Calculations on HfSeTe (space group P3m1) with LDA yield a density of states within about 0.4 eV of the Fermi level of 0.235 states/eV per atom.

With r2SCAN, we obtain for ordered PbZr0.5Ti0.5O3 (space group P4mm) a theoretical widest gap near the Fermi level of 2.828 eV and a theoretical gap between filled and empty levels of 2.828 eV.

Calculations on an ordered Mg0.5Cd0.5S0.5Se0.5(11-20) slab (space group P3m1) (slab thickness = 12.5 Å) with PBE0@PBE yield an ionization energy of 6.87 eV.

With PBEsol, we obtain for an ordered In0.5Ga0.5As(11-20) slab (space group P3m1) (slab thickness = 8.3 Å) a surface energy of 0.48 J/m2.

Calculations on BC2N (space group P2221) (under -0.8% of biaxial strain in the (010) plane) with PBE0@PBE yield a theoretical widest gap near the Fermi level of 4.070 eV and a theoretical gap between filled and empty levels of 4.070 eV. In the lab, unstrained BC2N (phase not stated) shows a band gap of 2.0 eV.

Calculations on a tetragonal GeS2(110) slab (space group I-42d) (slab thickness = 9.8 Å) with rSCAN yield an electron affinity of 4.70 eV.

With PBE, we obtain for Al3InO6 (space group Pc) a mean electron mass of 0.33 m_e.

With PBE+D3(BJ), we obtain for a 2D sheet of InTe (space group R3m) (3 layers thick) a theoretical band gap of 0.69 eV. Measurements on InTe (P63/mmc) find a band gap of 2.1 eV (film, 1 layer, scanning tunnelling spectroscopy).